Compound	Symmetry	Case	Method	Result
rhombohedral BaLaPt7 intermetallic	R-3m	-	r2SCAN	formation energy -0.82 eV per atom
cubic K2UTcO6 (potassium uranium technetium oxide)	Fm-3m	pH: 7	a Pourbaix diagram (r2SCAN, with tabulated energies of ions and oxides)	Gibbs free energy relative to the stable Pourbaix phases at 1.23 V and pH 7 0.31 eV per atom; proportion of atoms other than O and H forming aqueous or gaseous species at 1.23 V and pH 7 75 %